compound  symmetry  method  remark  maximum zone-center phonon frequency (no LO-TO splitting) [cm-1]  experiment
KNa2CaFe2(PO4)3  C2/c  r²SCAN+U  without LO-TO splitting  1140  -
Ba2Hg6ZrTi7O24  R3, #146  r²SCANh  without LO-TO splitting  801  -
NaAu3Ga2Al2S8  Pbam  r²SCANh  without LO-TO splitting  520  -
ordered Ge0.75Si0.25S2  C2, #5  r²SCAN+rVV10  without LO-TO splitting  561  -
ErReO5  C222_1, #20  PBE0  without LO-TO splitting  1059  -
BaSrGaNbO6  F-43m, #216  PBE0  without LO-TO splitting  827  -
Na3CaFe2(PO4)3  C2/m, #12  r²SCAN+U  without LO-TO splitting  1172  -
GeS2  C2/c, #15  r²SCAN+rVV10  without LO-TO splitting  444  -
GeO2  C2/c, #15  B3LYP  without LO-TO splitting  1053  GeO2 (rutile-type, P42/mnm): highest zone-centre phonon 873 cm⁻¹ (300 K, micro-Raman spectroscopy)
Cs2HfF6  P-3m1, #164  r²SCAN0  without LO-TO splitting  595  -
Sr2HfZrSe2S4  P2_1/c, #14  r²SCANh  without LO-TO splitting  396  -
Lu2ZrO5  Cmc2_1, #36  r²SCAN0  without LO-TO splitting  713  -
Hf3GeO8  I-42m, #121  r2SCAN meta-GGA  without LO-TO splitting  771  -
AlBO3  C2/c  r2SCAN meta-GGA  without LO-TO splitting  1454  -
LiLa3Ti2O9  P2_1/c, #14  HSE06 hybrid DFT  without LO-TO splitting  738  -
Ga4GeS4  Pa-3, #205  HSEsol  without LO-TO splitting  383  -
W3Si2O13  P31m  r²SCAN+U  without LO-TO splitting  1187  -
PbBrF  P4/nmm  r2SCAN meta-GGA  without LO-TO splitting  272  -
Ba2CuO3  Immm  r²SCAN+U  without LO-TO splitting  441  -
AlNb3O6  P6322  r2SCAN meta-GGA  without LO-TO splitting  744  -
MgAl2Ti3O10  Cm, #8  r2SCAN meta-GGA  without LO-TO splitting  844  -
double perovskite Ba2NiWO6  -  r²SCAN+U  without LO-TO splitting  814  highest zone-centre phonon 816 cm⁻¹ (powder, Raman)
ZrTi3O8  P2/c  HSE06 hybrid DFT  without LO-TO splitting  871  -
MoB2O6  C2, #5  HSE06 hybrid DFT  without LO-TO splitting  1471  -